{"formula": "GaTaO4", "sg": "Cmmm", "xc": "PET-MAD-S 1.6 (machine-learned potential)", "atomic volume [Å³ per atom]": 10.8}
{"formula": "ScHf5 intermetallic", "sg": "No. 189", "xc": "r2SCAN+SOC", "atomic volume [Å³ per atom]": 22.5}
{"formula": "Al2GaInSb2As2", "sg": "No. 8", "xc": "r²SCAN", "atomic volume [Å³ per atom]": 27.2}
{"formula": "zirconium tungsten silicide Zr2WSi2", "sg": "No. 127", "xc": "r²SCAN", "atomic volume [Å³ per atom]": 17.0}
{"formula": "tungsten dinitride", "sg": "No. 227", "xc": "HSE06", "atomic volume [Å³ per atom]": 25.4, "measured": "WN2 (R-3m): volume 13.18 Å³/atom (diffraction)"}
{"formula": "MoMnFeAl intermetallic", "sg": "No. 99", "case": "+3.6% equibiaxial strain in (100)", "xc": "MS1", "atomic volume [Å³ per atom]": 13.2}
{"formula": "strontium lanthanum bismuth sulfide SrLaBiS", "sg": "No. 160", "xc": "PBEsol", "atomic volume [Å³ per atom]": 31.1}
{"formula": "ZnCd4S4Se", "sg": "No. 160", "case": "+2.4% equibiaxial strain in (0001)", "xc": "PBEsol", "atomic volume [Å³ per atom]": 24.9}